DFT results

orthorhombic B4PAs2Sb in Pmm2, orthorhombic (-0.5% (100) biaxial strain) was studied in r2SCAN, where its volume equals 14.1 Å³ per atom.
As measured, unstrained Sr2MnO4 (K2NiF4 type, I4/mmm) has an ordered moment of 2.42 μB (for Mn, along c, neutron diffraction). K2NiF4-type Sr2MnO4 (-1.2% (100) biaxial strain) was studied in PBEsol (remark: not the ground state), where its density of states within about 0.2 eV of the Fermi level equals 0.161 states/eV per atom, its spin polarisation near the Fermi level equals 99.49 %, its largest spin moment on one atom equals 2.411 μB, its energy relative to the unstrained cell equals 3.390 meV/atom and its mean in-plane stress, positive in tension equals -3.724 GPa.
monoclinic Li2Ba2ZrSe3S2 in C2/m, monoclinic was studied in BEEF-vdW, where its formation energy equals -1.73 eV per atom.
tetragonal LaNi3Si in P4mm, tetragonal (lattice fixed to that of LaPd3Si) was studied in revTPSS, where its density of states within about 0.2 eV of the Fermi level equals 0.876 states/eV per atom.
Within TM, TaTiRu10 in Imm2 (remark: doubtful: it includes the strain energy of another functional's geometry) is found to have an energy of mixing from TaRu5 and TiRu5 in the P-62m structure of 2.397 meV/atom.
Within PBE0, trigonal In4Al2P3As3 in P3m1, trigonal (pressurized to 4 GPa) is found to have a computed smallest direct gap of 2.380 eV.
rhombohedral AlGeP in R3m, rhombohedral was studied in PBEsol, where its bulk modulus equals 79 GPa.
Within HSE06+D3, trigonal Zn3CdAt8 in P-3m1, trigonal is found to have a volume of 36.5 Å³ per atom.
tetragonal AgHfPd in P4/nmm, tetragonal was studied in HSEsol, where its computed band gap equals 0.00 eV.
Within PET-OMat-S (machine-learned potential), tetragonal MoPdZn2 in P4/mmm, tetragonal is found to have a bulk modulus of 150 GPa.
Experimentally, Cu (Fm-3m) has a volume of 11.79 Å³/atom (293 K, diffraction). rhombohedral Cu in R-3m, rhombohedral was studied in GFN1-xTB (tight binding), where its volume equals 14.0 Å³ per atom.
monoclinic Pd5Al in C2/m, monoclinic was studied in r2SCAN, where its volume equals 14.6 Å³ per atom.
rhombohedral LaBiScAlO6 in R3, rhombohedral was studied in PBEsol, where its elastic Debye temperature equals 490.0 K.
Within PBEsol, monoclinic BaPb2V6O18 in C2, monoclinic (+1.5% [001]/[010] shear strain) is found to have an energy relative to the unstrained cell of 0.200 meV/atom and a shear stress of 0.285 GPa.
trigonal Hf2PtS4Se2 in P3m1, trigonal was studied in PET-OMat-S+D3(BJ) (machine-learned potential), where its bulk modulus equals 44 GPa.
orthorhombic La4CuIn3 in Pmm2, orthorhombic (uniaxially strained by +1% along [010]) was studied in HISS+SOC, where its volume equals 31.5 Å³ per atom.